First-principles data

Crystal & Space group & Case & Method & Remark & Result & measured \\
\hline
indium phosphide & - & uniaxially strained by +1% along [111] & PET-MAD-S 1.6+D3(BJ) (machine-learned potential) & - & energy relative to the unstrained structure 0.852 meV per atom; axial stress under uniaxial loading (tensile positive) 1.047 GPa & - \\
PtPd2NiSi4 (platinum palladium nickel silicide) & Pm, No. 6 & - & r2SCAN & doubtful: it includes the strain energy of another functional's geometry & heat of formation -0.5 eV per atom & - \\
GaAl2N3 (gallium aluminum nitride) & P3m1, No. 156 & biaxially strained by +3% in the (0001) plane & PBE & - & cell volume per atom 12 Å3/atom & - \\
B1 gallium nitride & - & - & PBEsol & - & Poisson's ratio νH in the Hill approximation 0.229; aggregate compressional wave velocity VP 7.688 km/s; transverse sound velocity vt of the polycrystalline aggregate 4.560 km/s; Debye temperature from elastic constants 712.1 K & GaN (P63mc): Poisson's ratio = 0.18 (single crystal, 298 K), transverse speed of sound = 4.444 km/s (single crystal, average of measured single-crystal elastic constants), Debye temperature = 592 K (calorimetric, T→0 limit from published cryogenic heat capacities); GaN (wurtzite, P63mc): longitudinal speed of sound = 8 km/s \\
SbBN2 & P-3m1, No. 164 & uniaxially strained by +4.5% along [0001] & HSE06@PBE & - & calculated Eg 2.4 eV & - \\
ZrSeTe & R3m, No. 160 & - & PBE+D3(BJ) & - & crystal density 6.150 g/cm³; average nearest-neighbor distance 2.762 angstrom; unit-cell parameter a 3.751 angstrom; Zr-site bond length averaged over the 6 nearest neighbours 2.801 angstrom & - \\
Sn5Ge7Si4 & P3m1, No. 156 & - & LDA & - & cell volume per atom 24 Å3/atom & - \\
ScPb2PS6 & Fm-3m, No. 225 & at a pressure of 8 GPa & vdW-DF2 & - & calculated Eg 0.0 eV & - \\
SrCa2F6 (strontium calcium fluoride) & P-3m1, No. 164 & - & HSE06@PBE & - & calculated Eg 9.3 eV & - \\
MgMn4S6 & R-3 & - & r2SCAN & - & net spin moment 0.2 Bohr magnetons per atom & - \\
tetragonal hafnium oxide & - & biaxially strained by +1.5% in the (001) plane & PBE & - & energy relative to the unstrained structure 8.520 meV per atom; mean in-plane stress (negative in compression) 8.130 GPa & - \\
KLaTi2O6 (potassium lanthanum titanium oxide) & Fm-3m, No. 225 & - & MACE-MPA-0 (machine-learned potential) & - & Voigt–Reuss–Hill shear modulus 105.6 GPa; E_VRH 265.4 GPa; C11 329.0 GPa; C12 108.4 GPa; C44 102.6 GPa; Poisson's ratio νH in the Hill approximation 0.257 & - \\
ErS2 & P4/nmm & - & LDA+U & - & net spin moment 1.0 Bohr magnetons per atom & - \\
Ba2TiSnO6 & P4/mmm & -1.6% biaxial strain in the (100) plane & rigid-ion Morse (force field) & - & cell volume per atom 13 Å3/atom & - \\
Nb-Mo-Ru compound Nb2MoRu9 & P4/mmm, No. 123 & at a pressure of 4 GPa & r2SCAN & - & cell volume per atom 14 Å3/atom & - \\
MgHgSe2 (magnesium mercury selenide) & P3m1, No. 156 & - & PBEsol & - & cell volume per atom 28 Å3/atom & - \\
ScGeBi3Se7 & P3m1 & - & r²SCAN+rVV10 & - & hole effective mass (harmonic mean over directions) 0.495 mₑ & - \\
NaMgAs (sodium magnesium arsenide) & P4/nmm, No. 129 & biaxially strained by -0.75% in the (001) plane & PBEsol & - & lowest ω_opt(Γ) (< 0 if imaginary) 88.02 1/cm & - \\
Mg5ZnS6 (magnesium zinc sulfide) & Cmmm, No. 65 & - & PBE & - & hole effective mass (harmonic mean over directions) 0.566 mₑ; Voigt–Reuss–Hill shear modulus 50.76 GPa; E_VRH 124.6 GPa; Poisson's ratio νH in the Hill approximation 0.228; aggregate compressional wave velocity VP 6.953 km/s & - \\
Pt-Cu-Al compound PtCuAl2 & P2/m, No. 10 & biaxially strained by +1.5% in the (001) plane & LDA & - & cell volume per atom 14 Å3/atom & - \\
In3Se2S & Cm & - & SevenNet-0+D3(BJ) (machine-learned potential) & without LO-TO splitting & highest-frequency Γ mode without LO–TO splitting 268 1/cm & - \\
SnGeSeTe & R3m, No. 160 & - & r2SCAN & doubtful: it includes the strain energy of another functional's geometry & heat of formation -0.2 eV per atom & - \\
MgHg2ZnSe4 (magnesium mercury zinc selenide) & C2, No. 5 & - & LAK & doubtful: it includes the strain energy of another functional's geometry & total energy with respect to the Pmm2-ordered phase -0.465 meV per atom & - \\
germanium monosulfide & R3m, No. 160 & - & PBEsol & - & lowest ω_opt(Γ) (< 0 if imaginary) 94.47 1/cm & - \\
SnHfO4 (tin hafnium oxide) & Pmn21, No. 31 & - & PBEsol & - & heat of formation -2.7 eV per atom & - \\
Li3Sb & Fm-3m & +1.2% biaxial strain in the (111) plane & B3LYP & - & calculated Eg 1.6 eV & unstrained Li3Sb (β, Fm-3m): band gap = 1.25 eV \\
LiNbO3-type TiFeO3 & - & - & PET-OMat-S (machine-learned potential) & - & cell volume per atom 11 Å3/atom & TiFeO3 (R-3): volume = 10.53 Å³/atom (diffraction) \\
thiospinel zinc thiochromite & - & - & PET-OMat-S (machine-learned potential) & - & cell volume per atom 18 Å3/atom & volume = 17.78 Å³/atom (diffraction) \\
Ti4InAlO2 (titanium indium aluminum oxide) & P-6m2, No. 187 & under biaxial strain of +1.6% in the (10-10) plane, other dimensions fixed & CHGNet 0.3.0 (machine-learned potential) & - & energy relative to the unstrained structure 5.368 meV per atom; mean in-plane stress (negative in compression) 3.715 GPa & - \\
Co-Pd compound Co3Pd & C2/m, No. 12 & - & MEAM (force field) & - & lowest ω_opt(Γ) (< 0 if imaginary) 122.2 1/cm & - \\
Na3Mg3FeGe4 & P63mc & - & PBE & - & unit-cell parameter a 9.381 angstrom; c 6.315 angstrom & - \\
wurtzite AlN & P63mc & - & LDA & - & cell volume per atom 10 Å3/atom & volume = 10.43 Å³/atom (diffraction) \\